First-principles data

* zirconium titanium nitride ZrTiN [Pmmn, #59], Hf substituting for Zr (Hf_Zr), 12.5% Hf doping: DFT (PBEsol) DOS near E_F (about ±0.4 eV) 0.688 states/eV per atom
* ordered W0.25Mo0.75 [Pm-3n, #223], neutral Mo vacancy (V_Mo), 32-site supercell, μ_W at the W-rich limit: r2SCAN meta-GGA formation enthalpy 3.76 eV
* intermetallic Cu9GaAl2 [P4/mmm, #123], Si substituting for Al (Si_Al), 1 in every 8 substituted: DFT (PBEsol) DOS near E_F (about ±0.4 eV) 0.289 states/eV per atom
* α-trizinc divanadate: rev-vdW-DF2 theoretical maximum gap around the Fermi energy 2.857 eV, theoretical electronic gap between occupied and empty levels 2.857 eV; vs experiment: band gap = 2.96 eV (powder, UV-vis absorption edge with integrating sphere)
* Mg3RhAg2 [P-3m1], neutral Mg-on-Rh antisite, 48-atom cell: HSE03 DOS near E_F (about ±0.4 eV) 0.290 states/eV per atom
* ordered Mg0.5Cd0.5Te [Cm, #8]: r2SCAN meta-GGA unit cell dimension a 15.27 Å, b 4.613 Å, c 7.953 Å, mass per unit volume 4.721 g cm⁻³, nearest-neighbor distance averaged over all atoms 2.805 Å, conventional unit-cell parameter β 100.1 deg
* MgIrGe [P4/nmm], (100) surface, 8.2 Å film: TM electron work function 4.27 eV
* K2TlSbCl6 [R3, #146], neutral K vacancy (V_K) (site 2 of 2), periodic cell with 30 atoms: HSE06 hybrid DFT theoretical maximum gap around the Fermi energy 2.694 eV, theoretical electronic gap between occupied and empty levels 0.000 eV